Calculated properties

ordered Hg0.5Cd1.5PI (No. 4) by r2SCAN → formation energy -0.38 eV/atom
CuSc2Zn3 (No. 166) by isotropic Eliashberg theory in PBEsol → superconducting temperature by isotropic Eliashberg theory 0.6 K
Rb3I2 (R-3m) by rev-vdW-DF2 → volume 58.0 Å³/atom
BeBrCl (No. 65) by HSE06 → computed band gap 6.78 eV
AgS (P-6m2) by r2SCAN → density 5.24 g/cm³, energy above competing phases 44 meV/atom, cohesive energy 2.97 eV/atom, states at Fermi level 0.31 per eV per atom
H2LiPd (No. 123) by a learned potential, harmonic, on a structure that the potential relaxed and DFT didn't → lowest optical phonon at Γ (negative if imaginary) by a learned potential 201 cm⁻¹, highest phonon at Γ without the LO shift by a learned potential 1193 cm⁻¹, lowest phonon among the waves that double the cell (negative if imaginary) by a learned potential -496 cm⁻¹, most imaginary phonon (negative, or 0 if there is none) by a learned potential -496 cm⁻¹, top of the phonon spectrum by a learned potential 1193 cm⁻¹
LiBaCoH6 (R3m) by r2SCAN → electronic permittivity 3.62, lowest optical vibration at Γ 108 cm⁻¹, highest vibration at Γ, with the longitudinal shift 1842 cm⁻¹
Ra3S4Sn (No. 36) by r2SCAN+rVV10 → formation energy -1.88 eV/atom
Y3Ag2Al7 (R-3m) by PBEsol → product of λ and the phonons' mean square energy 130 meV², logarithmic mean energy of the phonons that couple 18.9 meV
BInO8P2 (No. 82) by r2SCAN → magnetic moment 0.00 μB/atom
B2NbScSn (No. 156) by a learned potential, quasi-harmonic to first order, on a structure that the potential relaxed and DFT didn't → mean linear thermal expansion at 300 K by a learned potential 7.1 10⁻⁶/K, mean linear thermal expansion from 300 to 1000 K by a learned potential 8.3 10⁻⁶/K, mean Grüneisen parameter at 300 K by a learned potential 1.45, thermal pressure coefficient at 300 K by a learned potential 3.31 MPa/K, thermal expansion along a at 300 K by a learned potential 7.0 10⁻⁶/K, thermal expansion along b at 300 K by a learned potential 7.0 10⁻⁶/K
B2HfO6Zn (No. 148) by r2SCAN → volume 9.8 Å³/atom
ClInSb2Se4 (No. 12) by an independent-particle absorption spectrum (r2SCAN+rVV10, shifted to HSE06's gap) → limiting solar efficiency of a film 100 nm thick 13.1 %, birefringence at 589 nm 0.616, refractive index at 589 nm 4.07, computed height of the onset of absorption above the band gap 0.38 eV
AsCaNa (No. 216), temperature: 300, mass of: As, mass: 209.0 by Boltzmann equation in r2SCAN, with As's mass set to 209 → share of the lattice thermal conductivity that is tunnelling between modes at 300 K by the Boltzmann equation in r2SCAN, with one element's mass changed 3 %, share of the heat-carrying phonons' scattering that is by four-phonon collisions at 300 K by the Boltzmann equation in r2SCAN, with one element's mass changed 6 %, free path beyond which half of the heat is carried at 300 K by the Boltzmann equation in r2SCAN, with one element's mass changed 32.1 nm
Cl6Tl4Zn (No. 31) by r2SCAN+rVV10 → volume 28.2 Å³/atom
Ti4GeSiN2 (P-6m2) by r2SCAN → computed band gap 0.00 eV
Bi3SrTe4 (No. 221) by r2SCAN, from the optical spectrum → plasma energy of the free electrons 7.84 eV
Ba2LaO6Sb (No. 148) by r2SCAN, quasi-harmonic to first order → mean linear thermal expansion at 300 K by r2SCAN 8.4 10⁻⁶/K, mean linear thermal expansion from 300 to 1000 K by r2SCAN 9.4 10⁻⁶/K, mean Grüneisen parameter at 300 K by r2SCAN 1.49
Ba2CaO6W (No. 87) by r2SCAN → static dielectric constant 25.9
Cl3Zr (No. 12) by r2SCAN+D4 (remark: without LO-TO splitting) → highest zone-center phonon 348 cm-1
Re2Al (I4/mmm) by r2SCAN → root-mean-square Fermi velocity 5.27 10⁵ m/s, ratio of the highest to the lowest plasma frequency 1.16
Cu2P5Si3 (No. 44) by PBEsol → mean linear thermal expansion at 300 K in the full quasi-harmonic approximation by PBEsol 4.4 10⁻⁶/K, share of the other modes' expansion at 300 K that stiffening modes cancel, by PBEsol 23 %
O4RbVZn (No. 33) by r2SCAN → magnetic moment 0.00 μB/atom
Rb4PbBr6 (R-3c) by r2SCAN+rVV10 → highest vibration at Γ, without the longitudinal shift 134 cm⁻¹, strongest Raman line between 120 and 400 cm⁻¹ 134 cm⁻¹, scattering efficiency of the strongest Raman line between 120 and 400 cm⁻¹ 98.3 10⁻⁹ per cm and steradian, scattering efficiency of all the Raman lines between 120 and 400 cm⁻¹, longitudinal ones aside 100.5 10⁻⁹ per cm and steradian, share of the strongest Raman line between 120 and 400 cm⁻¹ in the spectrum's area 25 %
NaRbTe2Zn (No. 12) by r2SCAN → magnetic moment 0.00 μB/atom
monoclinic MoO4Rb2 by r2SCAN → volume 20.2 Å³/atom [lab value: volume 20.24 Å³/atom (diffraction)]
BeTaTc2 (No. 225) by r2SCAN → volume 13.9 Å³/atom
HLa (No. 225) by PBEsol → magnetic moment 0.00 μB/atom
BiISr (No. 129), wavelength: 633, thickness: 10 by PBEsol → least plasma energy over polarisations 0.49 eV, width of the clear window above the lowest plasmon 0.00 eV, reflectance at 633 nm 59 %, plasmonic quality −ε1/ε2 at 633 nm 0.00, lightness L* 65, redness a* 24
Li4O5W (No. 2) by HSE06 → computed band gap 5.17 eV [lab value: optical gap 4.12 eV (powder, absorption onset in UV-Vis diffuse reflectance)]
Ca4Ge3N8Ti (No. 81) by r2SCAN → mean linear thermal expansion at 300 K in the full quasi-harmonic approximation by r2SCAN 6.0 10⁻⁶/K, share of the positive part of the expansion at 300 K that modes with a negative Grüneisen parameter cancel, by r2SCAN 3 %, thermal expansion along the least expanding axis at 300 K by r2SCAN 2.4 10⁻⁶/K
BaPtV2O8 (C2/m) by r2SCAN → volume 15.2 Å³/atom